Calculated properties

Crystal; Space group; Case; Method; Remark; Lattice contribution to the c-axis thermal conductivity at room temperature [W/(m·K)]; experiment
layered LiCoO2; R-3m; -3% biaxial strain in the (10-10) plane; DFT-PBEsol; doubtful; 10.55; unstrained LiCoO2 (R-3m): thermal conductivity = 4 W/(m K) (polycrystal, 280 K, steady-state)
cadmium(II) telluride; -; -3% uniaxial strain parallel to [111]; DFT-PBEsol; doubtful; 5.796; unstrained CdTe (sphalerite, F-43m): thermal conductivity = 5.85 W/(m K) (300 K)
zinc-blende aluminum monophosphide; F-43m; -1% uniaxial strain parallel to [111]; DFT-PBEsol; doubtful; 83.72; unstrained AlP (F-43m): thermal conductivity = 0.9 W/(cm K) (300 K)
HfSiC2; P3m1; +2% uniaxial strain parallel to [1-100]; DFT-PBEsol; doubtful; 27.10; -